First-principles data

triclinic Mg₂CdAs₂O₈ (P1̄), on the lattice of Mg2CuAs2O8 | AM05 | hole eff. mass (directional harmonic avg.): 2.490 m_e
triclinic MnC₁₈N₅H₁₆O₄ (P1̄), +4.5% uniaxial strain along [001] | DFT (r2SCAN) (remark: doubtful) | hole eff. mass (directional harmonic avg.): 1.472 m_e
hexagonal SrHOF (P6₃mc), +1.5% shear strain between [1-100] and [11-20] | MVS (remark: doubtful) | hole eff. mass (directional harmonic avg.): 7.830 m_e
monoclinic YScGe₂O₇ (C2) | revTPSS | hole eff. mass (directional harmonic avg.): 1.784 m_e
corundum-type In₂O₃, -4.5% uniaxial strain along [1-100], other dimensions held | BLYP (remark: doubtful) | hole eff. mass (directional harmonic avg.): 1.393 m_e
Ge2TiSiO8 (Pmmm) | DFT (PBEsol) | hole eff. mass (directional harmonic avg.): 1.520 m_e | polycrystalline shear modulus in the Voigt-Reuss-Hill approximation: 137.3 GPa | E_Hill: 347.9 GPa | ν_H: 0.266 | polycrystalline longitudinal elastic wave velocity v_l: 9.140 km/s
tetragonal Cs₄TaSb₃N₈ (P4̄) | LAK | hole eff. mass (directional harmonic avg.): 1.258 m_e
Ca4Ti3O10 (I4/mmm) | DFT (PBEsol) | hole eff. mass (directional harmonic avg.): 1.257 m_e
tetragonal BaSr₂Lu₂O₆ (I4/mmm), on the lattice of BaSr2Sc2O6 | hybrid DFT (HSE06) (remark: doubtful) | hole eff. mass (directional harmonic avg.): 1.437 m_e
monoclinic ScOF | DFT (r2SCAN) (remark: doubtful) | hole eff. mass (directional harmonic avg.): 1.663 m_e
FeN3O3Br (P63mc), at 3 GPa | HSE06+D3 (remark: doubtful) | hole eff. mass (directional harmonic avg.): 2.891 m_e
InP, +2.25% shear strain between [001] and [110] | TASK | hole eff. mass (directional harmonic avg.): 0.234 m_e [experiment: unstrained InP (F-43m): hole mass 0.6 m_e (300 K)]
monoclinic Mo₄SSe₃Te₄ (Cm) | revTPSS | hole eff. mass (directional harmonic avg.): 1.704 m_e
Rb5AgO2Se (P4/mmm) | DFT (r2SCAN) (remark: doubtful) | hole eff. mass (directional harmonic avg.): 2.146 m_e
rhombohedral MgCdSeTe (R3m) | HLE17 | hole eff. mass (directional harmonic avg.): 0.398 m_e
Li2PbF6 (R3) | TASK (remark: doubtful) | hole eff. mass (directional harmonic avg.): 6.350 m_e
triclinic C₂H₂BClF₃N (P1̄), at 0.5 GPa | r2SCAN+D3(BJ)-ATM (remark: doubtful) | hole eff. mass (directional harmonic avg.): 4.576 m_e
triclinic Sr₂CaGa₂P₄ (P1) | DFT (PBEsol) | hole eff. mass (directional harmonic avg.): 0.299 m_e
triclinic C₂₂H₁₀Cl₄N₂ (P1̄), at 1.5 GPa | DFT (LDA) (remark: doubtful) | hole eff. mass (directional harmonic avg.): 2.224 m_e
tetragonal Ba₂Ca₂SbBiS (I4mm) | DFT (r2SCAN) (remark: doubtful) | hole eff. mass (directional harmonic avg.): 0.268 m_e
orthorhombic Ba₂MnS₃ (Pnma), on the lattice of Ba2ZnS3 | DFT (r2SCAN) | hole eff. mass (directional harmonic avg.): 0.803 m_e | largest local magnetic moment (spin contribution): 4.077 Bohr magnetons [experiment: unstrained Ba2MnS3 (orthorhombic Pnma): ordered moment 3.38 μB (single crystal, for Mn, 4 K, single-crystal neutron diffraction)]
monoclinic BaTeBr₆ (C2/m) | DFT (PBEsol) | hole eff. mass (directional harmonic avg.): 0.296 m_e
monoclinic MgZn₃Hg₂Te₆ (C2), +1.6% biaxial strain in the (001) plane, other dimensions held | DFT (r2SCAN) | hole eff. mass (directional harmonic avg.): 0.195 m_e | E_strained − E_unstrained: 4.567 meV atom⁻¹ | avg. in-plane stress (+ = tension): 1.438 GPa
BiTl2FeO6 (R3) | r2SCAN+rVV10 (remark: not the ground state) | hole eff. mass (directional harmonic avg.): 1.324 m_e | largest local magnetic moment (spin contribution): 4.013 Bohr magnetons